Computed values

Compound & Symmetry & System & Theory & Remark & Result & measured \\
\hline
Nb5O6 & C2/m & - & r2SCAN & - & magnetization M 0.00 μB/atom & - \\
CaZn$_3$Fe$_8$O$_{16}$ & C2, monoclinic & - & r²SCAN+U & - & mass density 5.05 g/cm^3; E$_{compound}$ − E$_{competing}$ phases 28 meV atom⁻¹ & - \\
Bi$_3$O$_4$ & C2/c, monoclinic & - & r²SCAN+rVV10 & - & atomic volume 18.1 Å^3/atom & - \\
Bi$_2$GeTe$_4$ & R$\bar{3}$m, rhombohedral & - & r²SCAN+rVV10 & - & atomic volume 32.5 Å^3/atom & volume = 29.61 Å³/atom (diffraction) \\
CrSi$_2$ & I4/mmm, tetragonal & (103) facet, non-spin-polarized & r2SCAN & - & γ$_{surf}$ 2.48 J m⁻² & - \\
ThMn$_2$Si$_2$ & I4/mmm, tetragonal & - & r2SCAN & - & magnetization M 0.00 μB/atom & - \\
RbAl(SeO$_4$)$_2$ & P$\bar{3}$, trigonal & - & r2SCAN & - & shear modulus μ 26 GPa; tensile modulus 60 GPa & - \\
CoGaGeO5 & Cc & - & r²SCAN+U & - & mass density 6.41 g/cm^3; E$_{compound}$ − E$_{competing}$ phases 84 meV atom⁻¹ & - \\
NiTeO4 & P21/c & - & HSE06 & - & E$_f$ -1.14 eV per atom & - \\
TiTaO4 & P-1 & - & r²SCAN+U & - & bulk elastic modulus 226 GPa & - \\
CsAl2I7 & Pnma & - & r2SCAN & - & magnetization M 0.00 μB/atom & - \\
MnFeB$_2$ & Amm2, orthorhombic & - & r2SCAN & - & mass density 6.62 g/cm^3; E$_{compound}$ − E$_{competing}$ phases -13 meV atom⁻¹; cohesive energy (E$_{coh}$) 5.46 eV per atom; DOS at E$_F$ 0.35 per eV per atom & - \\
GeW$_2$O$_7$ & P2$_1$/c, monoclinic & - & r²SCAN+U+rVV10 & - & calculated minimum direct band gap 1.41 eV & - \\
Al$_2$CrS$_4$ & Fd$\bar{3}$m, cubic & - & r2SCAN & - & atomic volume 18.3 Å^3/atom & - \\
MgSe & P4$_2$/mnm, tetragonal & - & DD-RSH-CAM with spin-orbit coupling & - & calculated bandgap energy 4.55 eV & MgSe (zincblende, F-43m): band gap = 4.0 eV \\
YRuGaSb$_3$ & P4/nmm, tetragonal & non-spin-polarized & r²SCAN+rVV10 & - & atomic volume 23.3 Å^3/atom & - \\
Sr$_2$MnO$_3$ & Pmn2$_1$, orthorhombic & - & r2SCAN & - & shear modulus μ 47 GPa; tensile modulus 120 GPa & - \\
Zn2BeSe3 & Cc & - & HSE06 & - & calculated bandgap energy 3.23 eV & - \\
TiVS$_2$ & P6$_3$/mmc, hexagonal & - & r2SCAN & - & magnetization M 0.00 μB/atom & - \\
AgGa$_2$As & I4/mcm, tetragonal & - & r²SCAN+rVV10 & - & magnetization M 0.00 μB/atom & - \\
tetragonal Al8Fe4Ho & I4/mmm & - & r2SCAN & - & shear modulus μ 90 GPa; tensile modulus 216 GPa & - \\
BiCoMn2O6 & C2221 & - & r²SCAN+U+rVV10 & - & E$_f$ -1.64 eV per atom & - \\
Mn$_2$Ru$_2$Al & I4/mmm, tetragonal & - & r2SCAN & - & mass density 8.34 g/cm^3; E$_{compound}$ − E$_{competing}$ phases 49 meV atom⁻¹; cohesive energy (E$_{coh}$) 4.89 eV per atom; DOS at E$_F$ 0.62 per eV per atom & - \\
Sc$_3$Nb$_2$Fe$_8$Zn$_2$ & I$\bar{4}$, tetragonal & (310) facet & r2SCAN & - & γ$_{surf}$ 2.15 J m⁻² & - \\
LiLa$_4$ScTiO$_{10}$ & P2$_1$, monoclinic & (102) facet & r2SCAN & perhaps lowered by a distortion & γ$_{surf}$ 1.03 J m⁻² & - \\
Zn$_3$O$_2$S & P4$_2$/mnm, tetragonal & - & r²SCAN+rVV10 & - & E$_f$ -1.35 eV per atom & - \\
Zn$_2$ZrS$_4$ & Cm, monoclinic & - & r²SCAN+rVV10 & - & E$_f$ -1.31 eV per atom & - \\
Mg$_2$Ti$_3$O$_8$ & R$\bar{3}$m, rhombohedral & - & HSE06 & - & calculated bandgap energy 4.20 eV & - \\
NiHfS3 & C2/m & - & r²SCAN+rVV10 & - & E$_f$ -1.15 eV per atom & - \\
ScAlB$_2$O$_6$ & C2/c, monoclinic & - & r2SCAN & - & mass density 3.90 g/cm^3; E$_{compound}$ − E$_{competing}$ phases 5 meV atom⁻¹; cohesive energy (E$_{coh}$) 6.82 eV per atom & - \\
La$_4$RhH$_8$ & Pm$\bar{3}$m, cubic & - & r2SCAN & - & atomic volume 15.1 Å^3/atom & - \\
body-centered tetragonal In & - & - & r2SCAN & - & mass density 7.25 g/cm^3; cohesive energy (E$_{coh}$) 2.40 eV per atom; DOS at E$_F$ 0.409 per eV per atom & density = 7.31 g/cm³ (A6, 298 K), cohesive energy = 2.52 eV per atom (tetragonal) \\